copper indium telluride (CuIn<sub>2</sub>Te<sub>4</sub>) (I-4)
functional: MACE-MPA-0 (machine-learned potential)
volume: 33.8 Å3/atom

ordered ZnSe<sub>0.5</sub>Te<sub>0.5</sub> (P3m1)
functional: PBEsol
volume: 25.2 Å3/atom

TiO2 (P3221), +0.8% biaxial strain in the (0001) plane
functional: PBE+D2
volume: 19.9 Å3/atom
experimental value: unstrained TiO2 (P42/mnm): volume 10.38 Å³/atom (diffraction)

L10 FePt (P4/mmm)
functional: PBE
volume: 14.1 Å3/atom
experimental value: volume 13.70 Å³/atom (diffraction)

intermetallic Ti<sub>3</sub>Pd<sub>5</sub> (P4/mmm)
functional: PET-OMat-S (machine-learned potential)
volume: 15.7 Å3/atom

ordered In<sub>0.5</sub>Al<sub>0.5</sub> (R-3m)
functional: PBE
volume: 22.1 Å3/atom

manganese nitride (Mn<sub>4</sub>N) (Pm-3m), biaxial ε<sub>∥</sub> = -2.4%, (111) plane
functional: PET-OMat-S (machine-learned potential)
volume: 10.2 Å3/atom
experimental value: unstrained Mn4N (Pm-3m): volume 11.57 Å³/atom (diffraction)

hafnium titanium oxide (Hf<sub>2</sub>TiO<sub>6</sub>) (I4/mmm), at a pressure of 8 GPa
functional: PBEsol
volume: 9.8 Å3/atom

magnesium palladium arsenide (Mg<sub>3</sub>Pd<sub>3</sub>As<sub>4</sub>) (P-43m), uniaxial strain ∥ [111]: -0.8%
functional: PBEsol
volume: 20.8 Å3/atom

Sb2Se3 (C2/m)
functional: PBE+D3(BJ)
volume: 26.1 Å3/atom
experimental value: Sb2Se3 (Pnma): volume 26.92 Å³/atom (diffraction)

ordered Si<sub>0.25</sub>Ge<sub>0.75</sub> (P-6m2), uniaxial strain ∥ [1-100]: +2%
functional: LDA
volume: 21.5 Å3/atom

praseodymium vanadium silicide (PrVSi<sub>3</sub>) (P6<sub>3</sub>/mmc)
functional: PBE
volume: 17.8 Å3/atom

SrC2-II (C2/c), -1% uniaxial strain along [001]
functional: optB88-vdW
volume: 19.2 Å3/atom
experimental value: unstrained SrC2 (C2/c): volume 19.25 Å³/atom (diffraction)

hafnium vanadium oxide (HfVO<sub>4</sub>) (I-4m2)
functional: PET-OMat-S (machine-learned potential)
volume: 12.8 Å3/atom

InBNP (P3m1)
functional: PBE+D3
volume: 14.0 Å3/atom

ordered Mg<sub>3</sub>Sb<sub>1.5</sub>As<sub>0.5</sub> (R-3m)
functional: PBEsol
volume: 27.3 Å3/atom

hafnium oxide (Hf<sub>6</sub>O) (P-31m)
functional: PBEsol
volume: 18.8 Å3/atom

Mo2ZrN3 (P-3m1)
functional: MACE-MPA-0 (machine-learned potential)
volume: 11.0 Å3/atom

cobalt nickel silicide (CoNiSi<sub>2</sub>) (P4/mmm)
functional: PET-OMat-S (machine-learned potential)
volume: 10.9 Å3/atom

intermetallic Zr<sub>2</sub>Ni (I4/mcm), biaxial ε<sub>∥</sub> = +2.4%, (001) plane
functional: LDA
volume: 17.6 Å3/atom
experimental value: unstrained Zr2Ni (I4/mcm): volume 18.47 Å³/atom (diffraction)

zirconium titanium niobium nitride (Zr<sub>2</sub>Ti<sub>4</sub>NbN<sub>7</sub>) (R-3m), at a pressure of 3 GPa
functional: PBE
volume: 10.4 Å3/atom

strontium hafnium manganese oxide (Sr<sub>2</sub>HfMnO<sub>6</sub>) (P4/mmm), uniaxial strain ∥ [001]: -1%
functional: PET-OMat-S (machine-learned potential)
remark: not the ground state
volume: 13.0 Å3/atom

InAlN2 (P3m1)
functional: PBE
volume: 13.2 Å3/atom

Ga<sub>2</sub>CS (P3m1), biaxial ε<sub>∥</sub> = +3%, (0001) plane
functional: PBE
volume: 17.7 Å3/atom

In2Te5 (I4/m)
functional: PET-OMAD-S (machine-learned potential)
volume: 33.2 Å3/atom
experimental value: In2Te5 (C2/c): volume 35.19 Å³/atom (diffraction)

ZnTe (F-43m)
functional: PET-MAD-S 1.6 (machine-learned potential)
volume: 28.5 Å3/atom
experimental value: volume 28.22 Å³/atom (diffraction)

K<sub>4</sub>SbNbO<sub>6</sub> (P3)
functional: MACE-MPA-0 (machine-learned potential)
volume: 18.0 Å3/atom

Al3AsSb2 (Cc)
functional: PBEsol
volume: 27.0 Å3/atom

ZrTi4N5 (Immm), +2% biaxial strain in the (001) plane
functional: GFN1-xTB (tight binding)
volume: 9.6 Å3/atom

TiMoAl2 (Pmmm), at 3 GPa
functional: SevenNet-l3i5 (machine-learned potential)
volume: 15.4 Å3/atom

intermetallic Ru<sub>11</sub>Ni (Pmm2)
functional: RPBE
volume: 13.8 Å3/atom

vanadium oxide (V<sub>2</sub>O) (C222)
functional: PET-MAD-S 1.6 (machine-learned potential)
volume: 11.0 Å3/atom